First-principles data

crystal & symmetry & case & expt. & functional & remark & result \\
\hline
ordered GaAs0.5Sb0.5 & R3m, no. 160 & +4.5% uniaxial strain along [0001] & - & DFT (PBEsol) & - & DOS within ~0.2 eV of EF 0.057 states/eV per atom; elastic strain energy 16.66 meV per atom; axial stress under uniaxial loading (tensile positive) 4.493 GPa \\
La2Ru3Fe3Si4 & P2/m & - & - & vdW-DF-cx & - & calculated band gap Eg 0.00 eV \\
RuNbO4 (ruthenium niobium oxide) & Cmmm, no. 65 & - & - & DFT (r2SCAN) & - & DOS within ~0.2 eV of EF 0.529 states/eV per atom; spin polarization P close to the Fermi level -67.67 %; highest spin moment of any atom 0.864 μB \\
zircon-type LuPO4 & I4_1/amd, no. 141 & - & band gap 8.27 eV (approximate) & PBE0+D3(BJ)-ATM & - & calculated lowest direct bandgap 8.459 eV \\
ZnO & P42/mnm & - & ZnO (P63mc): highest zone-centre phonon 552 cm⁻¹ (the silent B1 mode, at 10 K, by inelastic neutron scattering, on a single crystal) & RPBE & without LO-TO splitting & top zone-centre optical mode 554 cm-1 \\
YSc2In2N5 (yttrium scandium indium nitride) & R3m, no. 160 & -3% biaxial strain in the (0001) plane & - & PET-MAD-S 1.6 (machine-learned potential) & - & volume 11.9 Å^3/atom \\
Ba-In-Al-Bi compound Ba10InAl10Bi & Pmm2, no. 25 & - & - & DFT (r2SCAN) & - & distance from Bi to its farthest first-shell neighbor 3.696 angstrom \\
BiFePbBaO6 & F-43m, no. 216 & - & - & DFT (PBE) & - & E_f -1.43 eV per atom \\
Ga6AlAs6Sb & Cm & +1.6% biaxial strain in the (001) plane, other dimensions held & - & HSE06@PBE & - & calculated band gap Eg 0.78 eV \\
SnGeSb4Te8 & Cm & +2% uniaxial strain along [001] & - & PBEsol0 & doubtful: the step to a band edge, which was taken from another method's bands, may not hold here & calculated band gap Eg 1.25 eV \\
GeScSb3S7 & P3m1, no. 156 & - & - & hybrid DFT (HSE06) & - & calculated band gap Eg 1.03 eV \\
LaThRu6B4 (lanthanum thorium ruthenium boride) & P6/mmm, no. 191 & -1% biaxial strain in the (10-10) plane & - & MACE-MPA-0 (machine-learned potential) & - & volume 13.8 Å^3/atom \\
GaB4N3Sb2 & R3m, no. 160 & - & - & PET-MAD-S 1.6 (machine-learned potential) & - & E_f 0.36 eV per atom \\
Cr2WMoN4 & Cm & -1.2% biaxial strain in the (100) plane & - & PET-OMat-S (machine-learned potential) & - & volume 9.1 Å^3/atom \\
Ba2CuS3 (barium copper sulfide) & P-6, no. 174 & - & - & DFT (PBE) & doubtful: the average over energy may be far from the value at the Fermi level itself, and can even change the other way & DOS within ~0.2 eV of EF 0.664 states/eV per atom; spin polarization P close to the Fermi level -39.45 % \\
ordered Hf0.5Zr0.5N & P4/mmm, no. 123 & -0.8% biaxial strain in the (001) plane & - & PET-MAD-S 1.6 (machine-learned potential) & - & elastic strain energy 2.719 meV per atom; mean in-plane stress σ∥ (positive = tensile) -4.676 GPa \\
HfSiCSn & P3m1, no. 156 & - & - & MS2 & doubtful: it includes the strain energy of another functional's geometry & E_f 0.57 eV per atom \\
Ir3Mo3Ge2Si & P-6, no. 174 & - & - & DFT (PBEsol) & - & DOS within ~0.2 eV of EF 0.929 states/eV per atom \\
In & Im-3m, no. 229 & - & In (I4/mmm): band gap 0 eV (a metal, no gap) & LDA+SOC & - & calculated band gap Eg 0.00 eV \\
ordered Sn0.375Ge0.625 & P3m1, no. 156 & -0.5% biaxial strain in the (0001) plane & - & PET-OMat-S (machine-learned potential) & - & elastic strain energy 0.542 meV per atom; mean in-plane stress σ∥ (positive = tensile) -0.602 GPa \\
Al2GaSb2As & P3m1, no. 156 & - & - & PET-OMat-S (machine-learned potential) & without LO-TO splitting & top zone-centre optical mode 343 cm-1 \\
InAgO & Cmme & - & - & DFT (PBEsol) & - & volumetric mass density 7.373 g/cc; avg. NN distance rNN 2.151 angstrom; unit-cell parameter a 6.788 angstrom; lattice parameter b 8.679 angstrom; c-axis length 3.650 angstrom; average distance from the Ag site to its 2 nearest neighbors 2.104 angstrom \\
Li-Mg-Bi compound LiMgBi & P4/nmm, no. 129 & - & - & DFT (r2SCAN) & - & volume 23.1 Å^3/atom \\
SnSiGe & Cm, no. 8 & - & - & SevenNet-l3i5 (machine-learned potential) & - & lowest Γ-point phonon frequency excluding acoustic modes (imaginary reported as negative) 63.53 cm-1 \\